Computed values

With r²SCAN, we obtain for TlVF₈ in Amm2, orthorhombic (uniaxially strained by +1% along [001]) (remark: doubtful) a hole mass (harmonic mean over directions) of 0.880 m_e.

With GW (G0W0@PBE), we obtain for BaPbHf₂O₆ in Pmm2, orthorhombic a calculated smallest direct gap of 4.577 eV.

Calculations on Sr₂FeCuO₄ in C2/m, monoclinic with HSE yield a volume of 15.3 Å³ per atom.

Experiment gives Al2Cu (I4/mcm) a Poisson's ratio of 0.34 and a Debye temperature of 402 K (single crystal, from elastic constants, pulse-echo-overlap elastic constants at 4.2 K). Calculations on theta-Al₂Cu with r²SCAN yield an elastic constant C33 of 203.6 GPa, an elastic constant C44 of 29.39 GPa, a Poisson's ratio (Hill average) of 0.330, a longitudinal speed of sound in a polycrystal of 6.178 km/s, a transverse speed of sound in a polycrystal of 3.114 km/s and an elastic Debye temperature of 427.4 K.

With GGA-PBEsol, we obtain for CaPd₃Ge in Imma, orthorhombic a lowest optical phonon at the zone centre (negative if imaginary) of 63.40 cm⁻¹.

Calculations on YInRu2O7 in Imma with r²SCAN (remark: not the ground state) yield a density of 6.725 g/cm³, a mean distance to the nearest neighbour of 2.030 Å, a lattice constant a of 7.058 Å, a lattice constant b of 7.199 Å, a lattice constant c of 10.06 Å and a mean distance from the Ru site to its 6 nearest neighbours of 1.987 Å.

Calculations on C₁₇H₁₀N₅O₈Se₄ in P-1, triclinic with DFT-LDA yield a hole mass (harmonic mean over directions) of 2.354 m_e.

With LDA+SOC, we obtain for TaPd in P4/nmm, tetragonal a bulk modulus of 241 GPa.

Calculations on Mo₄AlGeC₂ in P-6m2, hexagonal with HSE yield a density of states within about 0.2 eV of the Fermi level of 0.441 states/eV per atom.

Calculations on Fe₂Mg₂OTe₃ in P-4m2, tetragonal (parallel magnetic moments) with GGA-PBEsol yield a largest spin moment on one atom of 2.745 μB, a density of states within about 0.4 eV of the Fermi level of 0.960 states/eV per atom and a spin polarisation near the Fermi level of -61.76 %.

Calculations on CrSeS in P3m1, trigonal with DFT-LDA yield a density of states within about 0.2 eV of the Fermi level of 0.632 states/eV per atom, a mean Fermi velocity of 3.025 10⁵ m/s, a spin polarisation near the Fermi level of 68.55 % and a largest spin moment on one atom of 2.056 μB.

With rVV10, we obtain for C4H9PO4S in Pc (+2% uniaxial strain along [001]) (remark: doubtful) an electron effective mass of 2.20 electron masses.

Calculations on Ba₆Sr₅CaMg₄ in C2/m, monoclinic ((010)-plane biaxial strain: +2%, cell clamped out of plane) with GGA-PBEsol (remark: doubtful) yield an energy relative to the unstrained cell of 3.239 meV/atom.

Calculations on rhombohedral LaNiO₃ ((0001) plane strained biaxially by -1.5%) with HSE yield a density of states within about 0.2 eV of the Fermi level of 0.216 states/eV per atom, an energy relative to the unstrained cell of 5.320 meV/atom and a mean in-plane stress, positive in tension of -5.284 GPa.

With Stillinger-Weber (force field), we obtain for Hg₂Zn₃S₂Se₃ in Imm2, orthorhombic a lowest optical phonon at the zone centre (negative if imaginary) of 39.47 cm⁻¹.

With HSE, we obtain for IrPt in R-3m, rhombohedral (remark: doubtful: it includes the strain energy of another functional's geometry) an energy relative to the I41/amd structure of 26.76 meV/atom.

With GGA-PBEsol, we obtain for Mn6Ge2P in P-62m (no spin) (remark: doubtful) a density of states within about 0.2 eV of the Fermi level of 1.404 states/eV per atom.

With PBEsol+DMFT, we obtain for MnCu₂NiTe₄ in P-42m, tetragonal a largest lasting moment of a d shell in the paramagnet of 3.399 μB and a largest instantaneous moment of a d shell of 3.620 μB.

With r²SCAN+D3(BJ), we obtain for TiSn₃S₈ in P3m1, trigonal (uniaxially strained by +1% along [1-100]) an energy relative to the unstrained cell of 0.844 meV/atom and a uniaxial stress, positive in tension of 1.279 GPa.

Calculations on IrRhZnAl in P-43m, cubic with SCAN yield a density of states within about 0.4 eV of the Fermi level of 0.266 states/eV per atom.

Calculations on SrRhNiBiSb in P4/nmm, tetragonal (under +4.5% shear between [100] and [001]) with GGA-PBEsol yield a density of states within about 0.2 eV of the Fermi level of 0.681 states/eV per atom and a shear stress of 1.365 GPa.

With r²SCAN, we obtain for Sr2CaRuO6 in I4/m (-1.6% biaxial strain in the (001) plane) a volume of 13.3 Å³ per atom.

With HSE06+D3(BJ), we obtain for C₄H₉P₇ in P2₁/m, monoclinic a density of states within about 0.4 eV of the Fermi level of 0.059 states/eV per atom.

Calculations on La2MnIr2 in C2/m with GGA-PBEsol yield a formation energy of -0.45 eV per atom.

Calculations on CoIrPt4 in Cmmm with MACE-MPA-0 (machine-learned potential) (remark: without LO-TO splitting) yield a highest zone-center phonon of 185 cm⁻¹.

Calculations on Zr₃Co₃Zn₂Hg in Amm2, orthorhombic ((001) plane strained biaxially by -4.5%) with GGA-PBEsol yield a magnetic moment of 0.03 μB per atom.

With OFR2, we obtain for AuCl₃ in P2₁/c, monoclinic (under +4.5% shear between [001] and [010]) a calculated smallest direct gap of 1.299 eV.

With r²SCAN, we obtain for B₅N₃As₂ in Cm, monoclinic ((001)-plane biaxial strain: +2%, cell clamped out of plane) an energy relative to the unstrained cell of 11.02 meV/atom and a mean in-plane stress, positive in tension of 9.960 GPa.

Calculations on La₂NiAlO₆ in R-3, rhombohedral with DFT-LDA yield a calculated band gap of 0.00 eV.

Calculations on NaCuIn₂Se₄ in Ama2, orthorhombic with vdW-DF-C09 yield an energy relative to the I-42m order of 45.22 meV/atom.

With r²SCAN+rVV10, we obtain for LaMnSbO₆ in P312, trigonal ((0001) plane strained biaxially by +2%) a magnetic moment of 0.33 μB per atom.

Calculations on Mg₂Cd₅Se₂Te₅ in R3m, rhombohedral with GGA-PBEsol yield an electron effective mass of 0.08 electron masses.